DFT (PBEsol) predicts that cubic YF₃ (yttrium(III) fluoride) [Pm3̄m] (remark: doubtful) has a hole mass (harmonic mean over directions) of 4.199 m_e.
optB88-vdW gives tetragonal dimanganese antimonide [P4/nmm] (remark: not the ground state) a density of states within about 0.4 eV of the Fermi level of 0.899 states/eV per atom, a spin polarisation near the Fermi level of -25.47 % and a largest spin moment on one atom of 3.645 μB. In experiments on it, the ordered moment is 3.87 μB (Cu2Sb type, for Mn, Mn II site).
rVV10 predicts that the (001) surface of ε-Ti2N [P42/mnm] (4.5 Å film) has a surface energy of 2.8 J/m².
SevenNet-0 (machine-learned potential) predicts that tetragonal Li₂Pd₄BiAsO₈ [P4mm] has an energy of formation of -1.0 eV per atom.
rev-vdW-DF2 predicts that B6N3AsP2 [P31m] (remark: doubtful) has a mean electron mass of 0.49 electron masses.
HSE06@PBE gives the (010) surface plane of monoclinic TaNbO₅ (tantalum niobium oxide) [P2₁/m] (7.7 Å thick film) an ionization potential of 7.7 eV.
DFT (LDA) gives the (001) surface of Zr [Fm-3m] (11.2 Å film) a work function of 4.2 eV. When Zr (P63/mmc) is measured, the work function is 4.05 eV (photoelectric measurement).
DFT (r2SCAN) predicts that orthorhombic Gd-Co-Ni compound GdCoNi₄ [Cmmm] has a calculated band gap of 0.0 eV.